Within DFT-PBE, FeCoPdCu in Pmmm is found to have a DOS near E_F (about ±0.2 eV) of 0.797 states/eV per atom, a Fermi-surface average of v_F of 3.050 10⁵ m/s, a near-E_F spin polarization of -66.40 % and a highest spin moment of any atom of 3.019 Bohr magnetons.
Mn2Fe2PdNi3 in P4mm was studied in DFT-PBEsol, where its E_form equals 0.03 eV/atom.
Within DFT-HSE06, RbCl in Pm-3m is found to have a calculated minimum direct band gap of 6.169 eV. In experiments on RbCl (Fm-3m), the band gap is 8.3 eV.
Within MS2, GeBi2Sb2Te7 in P3m1 is found to have a calculated bandgap energy of 0.31 eV.
NaTiO3 in P4mm was studied in DFT-PBEsol, where its calculated bandgap energy equals 0.00 eV.
SrCaO2 in P4/mmm was studied in PET-OMat-S (machine-learned potential), where its isotropic shear modulus μ (Hill approximation) equals 62.44 GPa, its Young's modulus (Voigt–Reuss–Hill average) equals 152.9 GPa, its stiffness matrix element C11 equals 174.2 GPa, its stiffness matrix element C12 equals 52.36 GPa, its stiffness matrix element C13 equals 49.85 GPa and its stiffness matrix element C33 equals 179.0 GPa.
Within optB88-vdW, ScNbSe4 in P-6m2 is found to have an E_form of -0.99 eV/atom.
TaSiC2 in P3m1 was studied in DFT-PBE, where its stiffness matrix element C33 equals 398.2 GPa, its stiffness matrix element C44 equals 50.58 GPa, its ν_VRH equals 0.308, its polycrystalline P-wave velocity equals 6.414 km s⁻¹, its transverse elastic wave velocity in the polycrystal equals 3.375 km s⁻¹ and its θ_D^el equals 485.8 K.
Within DFT-PBEsol, In3Al2GaP3As3 in Cm ([001] axis strained uniaxially by -3%) is found to have a volume of 23.7 Å3/atom.
Within DFT-PBEsol, CrMoO6 in P4/mmm (remark: doubtful) is found to have an E_form of -1.60 eV/atom.
Within DFT-r2SCAN, wurtzite InSb in P63mc is found to have a volume of 35.2 Å3/atom. Measurements on InSb (F-43m) find a volume of 34.12 Å³/atom (diffraction).
Within PET-OMat-S (machine-learned potential), PdPtSi2 in P21/m (-1% uniaxial strain along [010]) is found to have a volume of 15.2 Å3/atom.